NaCuO2 (C2/m): theory against experiment

Volume
- calculated, SevenNet-l3i5 (machine-learned potential): 12.08 Å³/atom
- calculated, the RPA on the volume (on PBEsol's orbitals): 11.53 Å³/atom
- calculated, PBEsol+U: 11.23 Å³/atom
- calculated, DFT (PBE): 12.2 Å³/atom
- calculated, PET-MAD-S 1.6+D3(BJ) (machine-learned potential): 11.15 Å³/atom
- calculated, DFT (r2SCAN): 11.38 Å³/atom
- calculated, hybrid DFT (HSE06): 11.55 Å³/atom
- calculated, HSEsol: 11.09 Å³/atom
- calculated, r2SCAN+U: 11.34 Å³/atom
- calculated, r2SCAN+D3(BJ)-ATM: 11.17 Å³/atom
- calculated, DFT-LDA: 10.84 Å³/atom
- calculated, DFT (PBEsol): 11.55 Å³/atom
- calculated, MACE-MPA-0 (machine-learned potential): 12.32 Å³/atom
- calculated, PET-OMAD-S (machine-learned potential): 11.62 Å³/atom
- expt.: 11.45 Å³/atom (diffraction)
- expt.: 11.44 Å³/atom (diffraction)